Computed values

Task: estimate the PET-MAD-S 1.6 (machine-learned potential) result for Nb2WCN2 (P3m1).
Answer: mean atomic volume 10.8 A^3/atom

As measured, In2Pt (Fm-3m) has a volume of 21.48 Å³/atom (diffraction).
Q: What does WC give for damiaoite (In₂Pt)?
A: The mean atomic volume is 21.7 A^3/atom.

Experimentally, BaCl2 (Fm-3m) at ambient pressure has a volume of 32.95 Å³/atom (diffraction).
Task: estimate the SCAN result for cubic barium dichloride (pressurized to 6 GPa).
Answer: mean atomic volume 28.6 A^3/atom

Task: estimate the DFT (PBEsol) result for CHfMoO (P3m1).
Answer: mean atomic volume 11.2 A^3/atom

Measurements on CaZn2P2 (P-3m1) find a volume of 19.31 Å³/atom (diffraction).
Q: What does DFT (LDA) give for CaZn2P2 (P-3m1)?
A: The mean atomic volume is 18.0 A^3/atom.

Q: What does DFT (PBE) give for Co₂MoRu (P4/mmm)?
A: The mean atomic volume is 12.5 A^3/atom.

Task: estimate the DFT (LDA) result for Ag₂CdY (Fm3̄m).
Answer: mean atomic volume 19.4 A^3/atom

As measured, Au (Fm-3m) has a volume of 16.88 Å³/atom (293 K, diffraction).
Task: estimate the DFT (LDA) result for gold.
Answer: mean atomic volume 16.9 A^3/atom

When MgGeO3 (R-3) at ambient pressure is measured, the volume is 9.67 Å³/atom (diffraction).
Q: What does PET-OMAD-S (machine-learned potential) give for ilmenite-type MgGeO3 (R-3) (at 8 GPa)?
A: The mean atomic volume is 9.4 A^3/atom.

Q: What does DFT (PBEsol) give for Mg4AgPd3Sb4 (P-43m)?
A: The mean atomic volume is 21.0 A^3/atom.

Q: What does DFT (r2SCAN) give for BrO₃Rb (R3m) (biaxially strained by -0.5% in the (0001) plane)?
A: The mean atomic volume is 17.8 A^3/atom.

Experimentally, CuInO2 (R-3m) has a volume of 13.60 Å³/atom (diffraction).
Q: What does DFT (PBE) give for delafossite copper indium oxide?
A: The mean atomic volume is 14.3 A^3/atom.

Task: estimate the vdW-DF-C09 result for CaPbSe2 (P4/mmm).
Answer: mean atomic volume 27.4 A^3/atom

Task: estimate the PET-OMat-S (machine-learned potential) result for tantalum monophosphide (P6̄m2).
Answer: mean atomic volume 15.9 A^3/atom

Measurements on CsF (Fm-3m) find a volume of 27.11 Å³/atom (diffraction).
Task: estimate the DFT (PBEsol) result for rock-salt CsF (Fm-3m).
Answer: mean atomic volume 26.5 A^3/atom

Measurements on NaH (Fm-3m) at ambient pressure find a volume of 14.53 Å³/atom (diffraction).
Task: estimate the DFT (PBE) result for rock-salt sodium hydride (pressurized to 6 GPa).
Answer: mean atomic volume 11.8 A^3/atom

In the lab, KS2Y (R-3m) shows a volume of 25.54 Å³/atom (293 K, diffraction).
Task: estimate the DFT (LDA) result for KS₂Y (R3̄m).
Answer: mean atomic volume 24.0 A^3/atom

Measurements on ZnSe (F-43m) find a volume of 22.76 Å³/atom (diffraction).
Q: What does PET-OMAD-S+D3(BJ) (machine-learned potential) give for zinc monoselenide?
A: The mean atomic volume is 21.7 A^3/atom.

Q: What does DFT (LDA) give for TiAl3 (Fmmm)?
A: The mean atomic volume is 15.2 A^3/atom.

Experiment gives unstrained LaSe (Fm-3m) a volume of 27.60 Å³/atom (diffraction).
Q: What does DFT (PBEsol) give for B1 lanthanum monoselenide (biaxially strained by +1% in the (001) plane)?
A: The mean atomic volume is 27.8 A^3/atom.

Experimentally, GeTe (Fm-3m) has a volume of 27.27 Å³/atom (diffraction).
Q: What does DFT (PBE) give for alpha-germanium(II) telluride?
A: The mean atomic volume is 28.7 A^3/atom.

Measurements on TiC (Fm-3m) find a volume of 10.13 Å³/atom (diffraction).
Q: What does DFT (r2SCAN) give for rock-salt TiC (Fm-3m)?
A: The mean atomic volume is 10.1 A^3/atom.

In the lab, Ti3Al (P63/mmc) shows a volume of 16.72 Å³/atom (300 K, diffraction).
Task: estimate the PET-OMAD-S (machine-learned potential) result for Ti3Al (P63/mmc).
Answer: mean atomic volume 16.1 A^3/atom

Q: What does DFT (r2SCAN) give for NaN3 (R-3m) (-1.6% biaxial strain in the (0001) plane)?
A: The mean atomic volume is 13.8 A^3/atom.